First-principles data

Formula, Space group, System, lab value, Theory, Result
MgCdZnS₃, P3m1, -, -, HSEsol, calculated smallest direct gap 2.708 eV
KTlO₂, R-3m, -, -, hybrid DFT (HSE06), calculated smallest direct gap 2.224 eV
CdZnS₂, P-4m2, at p = 0.5 GPa, -, DFT (r2SCAN), calculated smallest direct gap 1.946 eV
SiGe9, I-4m2, -, -, hybrid DFT (HSE06), calculated smallest direct gap 0.961 eV; hole mass (harmonic mean over directions) 0.093 m_e
galena (PbS), Fm-3m, -2% biaxial strain in the (111) plane, "unstrained PbS (rocksalt, Fm-3m): smallest direct gap 0.41 eV (300 K, direct)", r²SCAN0, "calculated smallest direct gap 1.504 eV; energy relative to the unstrained cell 6.725 meV/atom; mean in-plane stress, positive in tension -2.520 GPa"
Cs3H2F, Immm, +1.5% biaxial strain in the (001) plane, -, DD-RSH-CAM+SOC, calculated smallest direct gap 5.508 eV
Cs₂Li₂OIBr, I4mm, -, -, DFT (r2SCAN), calculated smallest direct gap 2.237 eV
MgCdZn₃S₅, R3m, [1-100] axis strained uniaxially by +1%, -, r²SCANh, calculated smallest direct gap 2.882 eV
Sn2O3, P21/c, -, -, DFT (r2SCAN), calculated smallest direct gap 1.758 eV
Cu₂ScGaS₄, I-4, -, -, hybrid DFT (HSE06), calculated smallest direct gap 2.832 eV
LiGeF3, R3m, -, -, DD-r²SCANH, calculated smallest direct gap 8.277 eV
CdHg₄Zn₃S₈, P3m1, -, -, DFT (r2SCAN), calculated smallest direct gap 0.464 eV
scandium orthoniobate, C2/m, biaxially strained by +0.8% in the (001) plane, "unstrained ScNbO4 (monoclinic wolframite-type, P2/c): band gap 4.8 eV (powder, UV-vis diffuse reflectance)", hybrid DFT (HSE06), "calculated smallest direct gap 5.377 eV; energy relative to the unstrained cell 1.962 meV/atom; mean in-plane stress, positive in tension 2.839 GPa"
HgGa₄P₄S, R3m, -, -, DD-RSH-CAM, calculated smallest direct gap 2.151 eV
PbO, Imm2, "+1.6% biaxial strain in the (001) plane, other dimensions held", "unstrained PbO (P4/nmm): smallest direct gap 2.84 eV (300 K, optical absorption)", hybrid DFT (HSE06), calculated smallest direct gap 2.515 eV
RhGaS, Pmn21, "+2% uniaxial strain along [010], other dimensions held", -, hybrid DFT (HSE06), "calculated smallest direct gap 1.046 eV; energy relative to the unstrained cell 4.985 meV/atom; uniaxial stress, positive in tension 4.898 GPa"
Al₃In₃P₄As₂, P3m1, -, -, HSEsol, calculated smallest direct gap 1.564 eV
Li2ScO2F, P-3m1, -, -, LAK, calculated smallest direct gap 5.472 eV
Li2CsCl3, Immm, on the lattice of Li2TlCl3, -, r²SCAN0, calculated smallest direct gap 8.013 eV
LiIrS₂, R-3m, -, -, DFT (PBEsol), calculated smallest direct gap 1.068 eV
LiAuP₂, C2/m, -, -, hybrid DFT (HSE06), calculated smallest direct gap 2.063 eV
caesium bromide, P6₃/mmc, same cell size and shape as CsI, "unstrained CsBr (CsCl type, Pm-3m): band gap 7.3 eV (mostly low-temperature values)", DD-PBE0, calculated smallest direct gap 7.193 eV
HfSn₃O₈, P-4m2, [001] axis strained uniaxially by -1.5%, -, hybrid DFT (HSE06), calculated smallest direct gap 4.295 eV
Mg4SSe2Te, P-4m2, "+1.6% uniaxial strain along [110], other dimensions held", -, DFT (r2SCAN), calculated smallest direct gap 2.711 eV
Li₂CdSnTe₄, I-42m, -, -, hybrid DFT (HSE06), calculated smallest direct gap 1.615 eV; hole mass (harmonic mean over directions) 0.366 m_e
scheelite lanthanum orthoniobate, -, -, "LaNbO4 (monoclinic fergusonite, C2/c): band gap 4.35 eV (powder, UV-vis diffuse reflectance)", r²SCAN0, calculated smallest direct gap 6.949 eV
Ti₂N₂O, I4/mmm, same cell size and shape as Hf₂N₂O, -, hybrid DFT (HSE06), calculated smallest direct gap 2.155 eV
diboron trisulfide, Cmc2₁, [100] axis strained uniaxially by +1%, -, hybrid DFT (HSE06), calculated smallest direct gap 3.073 eV
CdHfO3, R-3, on the lattice of MgHfO3, -, DFT (LDA), calculated smallest direct gap 3.686 eV
Cd₂GeS₄, I-42m, -, -, TM, calculated smallest direct gap 2.300 eV
InGa₂AlP₄, P-4m2, +1% biaxial (001) strain at constant perpendicular cell length, -, DFT (r2SCAN), calculated smallest direct gap 1.713 eV
MgCdSSe, P3m1, "+3% biaxial strain in the (0001) plane, other dimensions held", -, GW (G0W0 from r²SCAN), calculated smallest direct gap 2.460 eV